{"compound": "ordered Bi2S0.5SeTe1.5", "system": "ultrathin sheet", "method": "PBE", "calculated lowest direct band-gap energy E_dir [eV]": 1.179}
{"compound": "MgZnO2", "space_group": "R3m", "system": "+1.6% biaxial strain in the (0001) plane, other dimensions held", "expt.": "MgZnO2 (alloy, P63mc): band gap 4.5 eV (film)", "method": "PBEsol", "calculated lowest direct band-gap energy E_dir [eV]": 1.531}
{"compound": "chalcopyrite CdSiAs2", "expt.": "band gap 1.55 eV (chalcopyrite, at Γ)", "method": "r2SCAN", "calculated lowest direct band-gap energy E_dir [eV]": 1.089}
{"compound": "AlCoMnTa", "space_group": "F-43m", "system": "+0.75% uniaxial strain along [110]", "method": "PW91", "remark": "doubtful: the gap is so narrow that the bands may be crossed or inverted", "calculated lowest direct band-gap energy E_dir [eV]": 0.118}
{"compound": "ordered In0.75Ga0.25Se", "space_group": "P3m1", "system": "-0.5% biaxial strain in the (11-20) plane", "method": "PBE+D3", "calculated lowest direct band-gap energy E_dir [eV]": 0.309}
{"compound": "In2GaAlS6", "space_group": "R3", "method": "TPSS", "calculated lowest direct band-gap energy E_dir [eV]": 1.443}
{"compound": "AlGa2As3", "space_group": "P3m1", "system": "-2.4% biaxial strain in the (10-10) plane", "method": "GW (G₀W₀@PBE)", "calculated lowest direct band-gap energy E_dir [eV]": 1.296}
{"compound": "BAl2N3", "space_group": "P3m1", "method": "PBE+D2", "calculated lowest direct band-gap energy E_dir [eV]": 4.077}
{"compound": "tetragonal HfO2", "expt.": "HfO2 (phase not stated): smallest direct gap 5.9 eV", "method": "HSE06@PBE", "calculated lowest direct band-gap energy E_dir [eV]": 6.482}
{"compound": "ordered Sn0.125Ge0.125Si0.75", "space_group": "Pm", "system": "+1.5% uniaxial strain along [010]", "method": "HSE06", "remark": "doubtful: the step to a band edge, which was taken from another method's bands, may not hold here", "calculated lowest direct band-gap energy E_dir [eV]": 0.917}
{"compound": "MoW2Si4Ge2", "space_group": "C2", "system": "-3.6% biaxial strain in the (001) plane", "method": "LAK", "calculated lowest direct band-gap energy E_dir [eV]": 0.769}
{"compound": "HfZrGe2O8", "space_group": "I-4", "method": "PBEsol", "calculated lowest direct band-gap energy E_dir [eV]": 3.921}
{"compound": "HfSSe", "space_group": "P3m1", "system": "+0.5% biaxial strain in the (0001) plane", "method": "B3PW91", "calculated lowest direct band-gap energy E_dir [eV]": 2.827}
{"compound": "Zn3CdSO3", "space_group": "Pm", "system": "+1.5% biaxial strain in the (001) plane, other dimensions held", "method": "HSE06@PBE", "calculated lowest direct band-gap energy E_dir [eV]": 1.451}
{"compound": "ordered AlP0.25As0.5Sb0.25", "space_group": "R3m", "method": "GW (G₀W₀@PBEsol)", "calculated lowest direct band-gap energy E_dir [eV]": 1.596}
{"compound": "ordered YTa0.5Nb0.5O4", "space_group": "P2", "method": "LDA", "calculated lowest direct band-gap energy E_dir [eV]": 3.800}
{"compound": "delafossite CuScO2", "space_group": "R-3m", "expt.": "optical gap 3.88 eV (3-layer polytype, powder, UV-vis absorption spectra)", "method": "r2SCAN", "calculated lowest direct band-gap energy E_dir [eV]": 2.538}
{"compound": "Al4TeSe2S", "system": "sheet", "method": "HSE06@PBE", "calculated lowest direct band-gap energy E_dir [eV]": 2.347}
{"compound": "ordered WSe1.75Te0.25", "space_group": "P3m1", "system": "-1.2% biaxial strain in the (0001) plane", "method": "HSE06@PBE", "calculated lowest direct band-gap energy E_dir [eV]": 1.777}
{"compound": "GaLiO2", "space_group": "R3m", "expt.": "GaLiO2 (Pna21): band gap 5.2 eV", "method": "PW91", "calculated lowest direct band-gap energy E_dir [eV]": 0.710}
{"compound": "ordered AlAs0.5Sb0.5", "space_group": "R3m", "system": "+4.5% shear strain between [1-100] and [0001]", "method": "GW (G₀W₀@PBE)", "calculated lowest direct band-gap energy E_dir [eV]": 1.345}
{"compound": "ordered In0.5Al0.5YN2", "space_group": "P-4m2", "method": "HSE06@PBE", "calculated lowest direct band-gap energy E_dir [eV]": 1.817}
{"compound": "sinoite (Si2N2O)", "system": "+2.4% uniaxial strain along [010], other dimensions held", "method": "PBE0@PBE", "calculated lowest direct band-gap energy E_dir [eV]": 7.012}
{"compound": "SnHfO4", "space_group": "P-4m2", "method": "GW (G₀W₀@PBE)", "calculated lowest direct band-gap energy E_dir [eV]": 3.052}
{"compound": "ZrHf2S6", "space_group": "C2/m", "system": "-4.5% biaxial strain in the (001) plane", "method": "PBE0@PBE", "calculated lowest direct band-gap energy E_dir [eV]": 2.053}
{"compound": "Nb2O5", "space_group": "Pbam", "system": "+1.5% biaxial strain in the (001) plane", "expt.": "unstrained Nb2O5 (orthorhombic, Pbam): band gap 3.5 eV", "method": "HSE06", "calculated lowest direct band-gap energy E_dir [eV]": 3.916}
{"compound": "Ge2SnSe2Te", "space_group": "Imm2", "system": "+4.5% shear strain between [001] and [100]", "method": "PBE", "calculated lowest direct band-gap energy E_dir [eV]": 0.366}
{"compound": "ordered W0.75Mo0.25SSe", "space_group": "P-6m2", "method": "HSE06", "calculated lowest direct band-gap energy E_dir [eV]": 1.068}
{"compound": "H4MgO2BrCl", "space_group": "Cm", "method": "MS2", "calculated lowest direct band-gap energy E_dir [eV]": 5.095}
{"compound": "TiBaTe2H2", "space_group": "Pmm2", "method": "HSE06", "calculated lowest direct band-gap energy E_dir [eV]": 0.685}
{"compound": "ZnIn2Se4", "space_group": "I-4", "expt.": "smallest direct gap 1.82 eV (thiogallate, 300 K, optical)", "method": "r2SCAN", "calculated lowest direct band-gap energy E_dir [eV]": 1.499}
{"compound": "ordered Sc1.5Al1.5YN4", "space_group": "Cm", "method": "PBE", "calculated lowest direct band-gap energy E_dir [eV]": 1.277}